DFT results

Formula  Symmetry  Case  Functional  Computed band gap Eg [eV]  expt.
stannite-type Zn₂CuInS₄  -  -  HSE  2.0  -
SrYZn  I4/mmm  -  r²SCAN+SOC  0.0  -
SrSn₅  P6/mmm  at the lattice parameters of SrIn₅  HSE  0.0  -
CsBaSbBr₆  P312  -  HSE  3.9  -
InGaAlBAs₄  I4̄  -  BLYP  0.9  -
ordered PbS₀.₄Se₀.₆  I4/mmm  under biaxial strain of +3% in the (001) plane  GGA-PBEsol  0.3  -
In₃NAsSb  Cm  -  GGA-PBEsol  0.0  -
Cd₄HgS₃Te₂  R3m  -  HISS  0.6  -
Ag2W3Mo3O16  C2  -  HSE  0.0  -
WTiN  C2/m  -  r²SCAN+SOC  0.0  -
anti-CdI2-type Ta₂C  -  -  HSEsol  0.0  band gap 0 eV (a metal, no gap)
HfPtSSe₃  Pm  -  HSE12s  0.8  -
cubic BaF₂  -  initialized in the C2/m phase  HSE  8.8  band gap 10.6 eV (probably a direct gap, at 298 K, by two-photon absorption)
pyrite-type SnO2  Pa-3  +1.5% shear strain between [110] and [001]  GGA-PBEsol  0.8  unstrained SnO2 (P42/mnm): band gap 3.5 eV (approximate)
Li₂AlIrO₄  P2/m  under biaxial strain of -2% in the (100) plane  DSH  4.8  -
Mg₂CdZnO₄  R3m  -  rVV10  1.3  -